Calculated properties

LiY3Zn2 [P-3m1, No. 164] by r²SCAN -> ρ 4.79 g/cc, energy relative to competing phases 33 meV/atom, cohesive energy (E_coh) 3.05 eV atom⁻¹, Fermi-level density of states 1.01 per eV per atom
Mg8Hg3CdSe12 (-132) [P1, No. 1] by r²SCAN -> E_surf 0.43 J m⁻²
Ba3Sc2F12 [P4/mbm, No. 127] by r2SCAN+rVV10 -> elastic shear modulus 31 GPa, E-modulus 82 GPa
SrPbS2 [P4/nmm] by r²SCAN -> atomic volume 27.2 Å³/atom
Be15CoO16 [Cm, No. 8] by r²SCAN -> atomic volume 7.1 Å³/atom
ErV2Al20 [Fd-3m] by r²SCAN -> atomic volume 16.1 Å³/atom; vs experiment: volume = 16.63 Å³/atom (diffraction)
Mn7As10O18Cl8 [P-1, No. 2] by r2SCAN+U+rVV10 -> bulk modulus B_0 28 GPa
PbO [Cmcm] by r2SCAN+rVV10 -> net spin moment 0.00 Bohr magnetons per atom
SrBiS2F [P4/nmm], interstitial H by a hydrogen-like model (on r2SCAN+rVV10's band mass) (remark: a hydrogen-like estimate) -> depth of the defect's deepest level from the nearer band edge 0.00 eV, donor level below the CBM 0.00 eV
GaAl2P3 [Cc, No. 9] by HSE -> B (HSE06) 90 GPa, modulus of rigidity from HSE06 53 GPa, modulus of elasticity (HSE06) 132 GPa
Ca7Ni12MoO32 [P1, No. 1] by r2SCAN+U -> atomic volume 11.1 Å³/atom
Er3CuGeS7 [P6_3, No. 173] by HSE (remark: 4f levels left out) -> calculated lowest direct bandgap 2.76 eV, calculated SOC-corrected band gap 2.75 eV
TlSb15Br48 [Cm], (001) surface by r2SCAN+rVV10 -> E_surf 0.13 J m⁻²
Mo5Be2B4 [Cmmm, No. 65] by r²SCAN -> elastic shear modulus 209 GPa, E-modulus 505 GPa
LiCu2Zn2 [I4/mmm, No. 139] by r²SCAN -> net spin moment 0.00 Bohr magnetons per atom
calcium ferrite-type strontium indium oxide (001) by G0W0@r2SCAN, with the vacuum from r2SCAN -> G0W0 electron affinity of the most stable surface 3.27 eV, ionisation potential of the most stable crystal face from one-shot GW 7.13 eV